Calculated properties

PtPd₄InGe (P4/mmm) by DFT-r2SCAN -> a 4.019 angstrom, unit-cell parameter c 7.028 angstrom, density 11.82 g/cm³, ⟨dNN⟩ 2.595 angstrom, mean nearest-neighbour (NN) distance of indium for a coordination number of 12 2.852 angstrom
Ag₂HgGeSTe₃ (Cm), Se substitutional on S, 1 out of 4 by DFT-r2SCAN -> a 8.917 angstrom, lattice constant b 8.834 angstrom, unit-cell parameter c 7.489 angstrom, average distance from the impurity site to the 3 nearest atoms 2.531 angstrom, ΔV_atom/V_atom 0.726 %
Ca₃Pd₂Ag₇ (R-3m), Co substitutional on Pd, 16.7% Co doping by DFT-r2SCAN (remark: doubtful: the cells may be in different spin or electronic states, so their differences needn't come from the stated change) -> a 5.558 angstrom, unit-cell parameter c 27.61 angstrom, average distance from the impurity site to the 6 nearest atoms 2.756 angstrom, ΔV_atom/V_atom 0.065 %
YTaAl (P4/nmm) by DFT-r2SCAN -> a 4.098 angstrom, unit-cell parameter c 8.093 angstrom, density 7.255 g/cm³, ⟨dNN⟩ 2.878 angstrom, shortest interatomic distance 2.812 angstrom
RbKC2 (Pnma), Ba substituting for Rb, 1 in 8 by DFT-HSE06 -> a 7.860 angstrom, lattice constant b 5.722 angstrom, unit-cell parameter c 9.048 angstrom, average distance from the impurity site to the 6 nearest atoms 3.062 angstrom, ΔV_atom/V_atom -0.847 %
Fe₂Ge₃ (P-4c2) by DFT-r2SCAN -> a 5.486 angstrom, unit-cell parameter c 8.887 angstrom; vs measured: a = 5.585, c = 8.94 Å
ordered In₀.₅Ga₀.₅P (P-4m2), Si substitutional on Ga (site 3 of 3), 1 out of 8 by DFT-r2SCAN -> a 4.024 angstrom, unit-cell parameter c 22.53 angstrom, average distance from the impurity site to the 4 nearest atoms 2.299 angstrom, ΔV_atom/V_atom -0.475 %
SnSi₆CGe₆ (Cm), Bi substitutional on Ge (site 6 of 6), 1 out of 18 by DFT-r2SCAN -> a 16.69 angstrom, lattice constant b 3.898 angstrom, unit-cell parameter c 9.501 angstrom, average distance from the impurity site to the 4 nearest atoms 2.712 angstrom, ΔV_atom/V_atom 1.571 %
LaAlB₂O₆ (R-3), S substitutional on O, 4.17% S doping by DFT-HSE06 -> a 4.815 angstrom, unit-cell parameter c 16.12 angstrom, d_avg (doped site to nearest atom) 1.802 angstrom, ΔV_atom/V_atom 3.011 %
Cu₃NbS₃Se (R3m), Co substitutional on Cu, 1 out of 12 by DFT-r2SCAN -> a 7.852 angstrom, unit-cell parameter c 9.444 angstrom, average distance from the impurity site to the 6 nearest atoms 2.497 angstrom, ΔV_atom/V_atom -0.231 %
Ti₂Te (I4/mmm), Hf substitutional on Ti, 1 out of 18 by DFT-r2SCAN -> a 3.546 angstrom, unit-cell parameter c 8.812 angstrom, average distance from the impurity site to the 10 nearest atoms 2.940 angstrom, ΔV_atom/V_atom 1.189 %
Ta₂WGe₃Si₃ (C2) by DFT-r2SCAN -> a 4.808 angstrom, lattice constant b 8.411 angstrom, unit-cell parameter c 6.616 angstrom